Computed values

With PET-OMAD-S (machine-learned potential), we obtain for rhombohedral YKS$_{2}$ (R$\bar{3}$m) a shear modulus (Hill average) of 28.94 GPa, a Young's modulus (Hill average) of 71.26 GPa, an elastic constant C11 of 92.31 GPa, an elastic constant C12 of 22.79 GPa, an elastic constant C13 of 24.10 GPa and an elastic constant C33 of 72.68 GPa.
Calculations on In2PAs (P-4m2) with GGA-PBEsol yield a shear modulus (Hill average) of 28.74 GPa, a Young's modulus (Hill average) of 74.49 GPa, an elastic constant C11 of 105.6 GPa, an elastic constant C12 of 28.89 GPa, an elastic constant C13 of 48.31 GPa and an elastic constant C33 of 85.64 GPa.
Calculations on B1 NaF with GGA-PBE yield a shear modulus (Hill average) of 29.50 GPa, a Young's modulus (Hill average) of 72.64 GPa, an elastic constant C11 of 91.52 GPa, an elastic constant C12 of 21.85 GPa, an elastic constant C44 of 26.39 GPa and a highest zone-centre vibration of the computed cell of 274.6 cm⁻¹. When NaF (Fm-3m) is measured, the shear modulus is 31 GPa (cubic, polycrystal, 293 K), the Young's modulus is 76 GPa, the C11 is 97 GPa (cubic, single crystal, 298 K), the C12 is 24.4 GPa (single crystal, 298 K) and the C44 is 28.1 GPa (295 K).
With GGA-PBEsol, we obtain for ZnTe (biaxially strained by +0.8% in the (001) plane) a shear modulus (Hill average) of 24.05 GPa, a Young's modulus (Hill average) of 62.24 GPa, an energy relative to the unstrained cell of 0.391 meV/atom, a Poisson's ratio (Hill average) of 0.294 and a longitudinal speed of sound in a polycrystal of 3.798 km/s. Measurements on unstrained ZnTe (F-43m) find a shear modulus of 23.4 GPa, a Young's modulus of 61.1 GPa, a Poisson's ratio of 0.3 (isotropic average of measured elastic constants) and a longitudinal speed of sound of 3.8 km/s (298 K).
With PET-OMAD-S (machine-learned potential), we obtain for tetragonal NbP (I4$_{1}$md) (at 6 GPa) a shear modulus (Hill average) of 100.8 GPa, a Young's modulus (Hill average) of 259.5 GPa, an elastic constant C11 of 325.2 GPa, an elastic constant C12 of 179.6 GPa, an elastic constant C13 of 143.2 GPa and an elastic constant C33 of 266.4 GPa. Experimentally, NbP (tetragonal non-centrosymmetric, I41md) at ambient pressure has a C11 of 350 GPa (single crystal, 77 K, ultrasound pulse-echo) and a C33 of 270 GPa (single crystal, 77 K, ultrasound pulse-echo).
With GGA-PBE, we obtain for 3R-InCuO$_{2}$ a shear modulus (Hill average) of 35.91 GPa, a Young's modulus (Hill average) of 97.95 GPa, an elastic constant C11 of 163.1 GPa, an elastic constant C12 of 68.38 GPa and an elastic constant C13 of 92.72 GPa.
With GGA-PBEsol, we obtain for GaN (at 6 GPa) a shear modulus (Hill average) of 107.4 GPa, a Young's modulus (Hill average) of 276.3 GPa, an elastic constant C11 of 372.0 GPa, an elastic constant C12 of 156.6 GPa and an elastic constant C13 of 118.0 GPa. As measured, GaN (P63mc) at ambient pressure has a shear modulus of 118 GPa, a Young's modulus of 308 GPa (single crystal), a C11 of 390 GPa (single crystal, 300 K) and a C12 of 145 GPa (single crystal, 300 K). As measured, GaN (wurtzite, P63mc) at ambient pressure has a C13 of 106 GPa.
Calculations on C (Fd-3m) with GGA-PBE yield a shear modulus (Hill average) of 520.3 GPa, a Young's modulus (Hill average) of 1115 GPa, an elastic constant C11 of 1052 GPa, an elastic constant C12 of 124.2 GPa and an elastic constant C44 of 561.7 GPa. Experiment gives it a shear modulus of 532.23 GPa (cubic, 298 K), a Young's modulus of 1200 GPa (diamond, approximate value), a C11 of 1079.9 GPa (diamond, single crystal, 12C isotope (100%)), a C12 of 125.2 GPa (diamond) and a C44 of 578.3 GPa (diamond, single crystal, isotopically pure 12C, Brillouin scattering).
Calculations on Ca3NSb (Pm-3m) (+3.6% uniaxial strain along [001]) with GGA-PBEsol yield a shear modulus (Hill average) of 50.23 GPa, a Young's modulus (Hill average) of 116.2 GPa, an energy relative to the unstrained cell of 10.08 meV/atom, a uniaxial stress, positive in tension of 3.931 GPa and a Poisson's ratio (Hill average) of 0.156.
With PET-OMAD-S (machine-learned potential), we obtain for Li (Fm-3m) a shear modulus (Hill average) of 6.43 GPa, a Young's modulus (Hill average) of 16.62 GPa, an elastic constant C11 of 17.19 GPa, an elastic constant C12 of 11.55 GPa, an elastic constant C44 of 11.04 GPa and a Poisson's ratio (Hill average) of 0.294. Experimentally, Li (Im-3m) has a Poisson's ratio of 0.381 (acoustic pulse-echo). Experimentally, Li (phase not stated) has a shear modulus of 4.2 GPa (83 K, low reliability) and a Young's modulus of 11.47 GPa (83 K).
Calculations on γ-AlTi with PET-OMAD-S (machine-learned potential) yield a shear modulus (Hill average) of 62.61 GPa, a Young's modulus (Hill average) of 157.1 GPa, an elastic constant C11 of 171.3 GPa, an elastic constant C12 of 59.10 GPa, an elastic constant C13 of 83.80 GPa and an elastic constant C33 of 167.8 GPa. When AlTi (γ, P4/mmm) is measured, the shear modulus is 70.1 GPa and the Young's modulus is 170 GPa (298 K, approximate).
Calculations on tetragonal NbTiC$_{2}$ (P4/mmm) with PET-OMAD-S (machine-learned potential) yield a shear modulus (Hill average) of 159.5 GPa, a Young's modulus (Hill average) of 396.2 GPa, a highest zone-centre vibration of the computed cell of 618.5 cm⁻¹, an energy of mixing from TiC and NbC in the Fm-3m structure of -39.76 meV/atom, a Poisson's ratio (Hill average) of 0.242 and a longitudinal speed of sound in a polycrystal of 8.480 km/s.